DFT results

ScPd$_6$Ge$_2$ (space group No. 189)
functional: DFT-PBEsol
computed energy gap: 0.00 eV

ZrCu4Ga (space group F-43m)
functional: RPA@r2SCAN
formation energy from the elements: -0.14 eV atom⁻¹

IrRh$_2$Co$_2$Cu$_3$ (space group No. 69)
functional: PBEsol+DMFT
largest long-lived d-shell local moment in the paramagnetic state: 1.182 μB
maximum short-time (τ = 0) d-shell moment: 1.733 μB
QP mass enhancement: 2.205

InBiSi$_2$O$_7$ (space group No. 5)
functional: QSGW
computed lowest direct bandgap: 6.214 eV
optical transition energy (median): 12.28 eV

La3NbO7 (space group Cmcm)
functional: MACE-MPA-0 (machine-learned potential)
V/N: 15.2 Å3/atom
experimental value: volume 15.01 Å³/atom (diffraction)

WO$_3$ (space group No. 182)
functional: DFT-HSE06
computed lowest direct bandgap: 2.514 eV
optical transition energy (median): 5.328 eV
experimental value: WO3 (P21/c): smallest direct gap 3.5 eV (direct optical gap, photoelectrochemical)

HfSiSe (space group P4/nmm)
functional: DFT-r2SCAN
remark: doubtful: it relaxed to a cell whose proportions differ from the given one's by over 8%
bulk modulus: 52 GPa

Bi$_2$O$_3$ (space group No. 114), uniaxial [110] strain of +1%
functional: DFT-r2SCAN
computed energy gap: 2.03 eV
experimental value: unstrained Bi2O3 (β, tetragonal, P-421c): band gap 2.58 eV